Computed values

| Compound | Space group | Case | Method | Remark | top zone-centre optical mode [1/cm] | expt. |
|---|---|---|---|---|---|---|
| Ba3 O1 S4 Ti1 | R3m | - | hybrid DFT (HSE06) | without LO-TO splitting | 800 | - |
| Al1 Bi1 In4 P4 | Imm2 | - | DFT (r2SCAN) | without LO-TO splitting | 388 | - |
| AlN | F-43m | - | DFT-PBEsol | without LO-TO splitting | 651 | AlN (F-43m): highest zone-centre phonon = 646 cm⁻¹ (film, infrared spectroscopic ellipsometry) |
| C2 Ge5 Sn1 | Cmm2 | - | DFT-PBEsol | without LO-TO splitting | 531 | - |
| Co1 Fe1 Rh1 Si1 | F-43m | +1% strain applied along the [001] axis | DFT (r2SCAN) | without LO-TO splitting | 292 | - |
| Al1 As2 Ga3 Sb2 | Pmm2 | - | MACE-MPA-0 (machine-learned potential) | without LO-TO splitting | 311 | - |
| Al1 Ga2 Y6 Zn3 | Immm | - | DFT-PBEsol | without LO-TO splitting | 258 | - |
| Al3 Ru2 | I4/mmm | (110) biaxial strain, ε = -1.5% | PET-MAD-S 1.6 (machine-learned potential) | without LO-TO splitting | 430 | - |
| AgCd2AlTe4 | I-42m | +1.5% biaxial strain in the (001) plane | hybrid DFT (HSE06) | without LO-TO splitting | 302 | - |
| Pb1 S3 Sn1 | C2/m | - | HSEsol | without LO-TO splitting | 361 | - |
| Be1 S2 Zn1 | Pmc21 | - | vdW-DF3-opt1 | without LO-TO splitting | 580 | - |
| C1 Ge2 Pb1 Si2 | P3m1 | (11-20) biaxial strain, ε = +2% | DFT-PBEsol | without LO-TO splitting | 698 | - |
| Cu1 O3 Se1 | P-1 | - | CHGNet 0.3.0+D3(BJ) (machine-learned potential) | not the ground state; without LO-TO splitting | 734 | - |
| MgWS4 | P2/c | - | PET-OMAD-S (machine-learned potential) | without LO-TO splitting | 440 | - |
| Cu1 Hf2 Nb2 | I4/mmm | - | PET-OMat-S (machine-learned potential) | without LO-TO splitting | 215 | - |
| Ge1 La1 P1 Ru2 | I4mm | - | PET-MAD-S 1.6 (machine-learned potential) | without LO-TO splitting | 350 | - |